DFT results

PET-OMAD-S (machine-learned potential) predicts that Pb3CdTe4 (space group C2/m) (remark: without LO-TO splitting) has a maximum zone-center phonon frequency (no LO-TO splitting) of 111 cm⁻¹. PET-OMAD-S (machine-learned potential) gives W$_{4}$NbC$_{5}$ (space group Amm2) (remark: without LO-TO splitting) a maximum zone-center phonon frequency (no LO-TO splitting) of 679 cm⁻¹. DFT-r2SCAN predicts that SiC (space group C2/m) (-1.2% uniaxial strain along [100]) (remark: without LO-TO splitting) has a maximum zone-center phonon frequency (no LO-TO splitting) of 954 cm⁻¹. Experiment gives unstrained SiC (3-layer polytype, F-43m) a highest zone-centre phonon of 795 cm⁻¹ (Raman). DFT-PBEsol predicts that Cu7Ag (space group Fm-3m) (remark: without LO-TO splitting) has a maximum zone-center phonon frequency (no LO-TO splitting) of 270 cm⁻¹. DFT-r2SCAN predicts that GaAlSSe2 (space group Cc) (-4.5% biaxial strain in the (001) plane, other dimensions held) (remark: without LO-TO splitting) has a maximum zone-center phonon frequency (no LO-TO splitting) of 504 cm⁻¹. DFT-PBEsol predicts that ordered Cd$_{0.4}$Zn$_{0.6}$S$_{0.6}$Se$_{0.4}$ (space group R3m) (remark: without LO-TO splitting) has a maximum zone-center phonon frequency (no LO-TO splitting) of 320 cm⁻¹. DFT-HSE06 predicts that Hf$_{3}$Ni (space group P4/mmm) (remark: without LO-TO splitting) has a maximum zone-center phonon frequency (no LO-TO splitting) of 144 cm⁻¹. rVV10 predicts that Mo$_{2}$ReSSe$_{5}$ (space group Cm) (-1.6% biaxial strain in the (001) plane) (remark: doubtful: the cell may not be fully relaxed; without LO-TO splitting) has a maximum zone-center phonon frequency (no LO-TO splitting) of 361 cm⁻¹.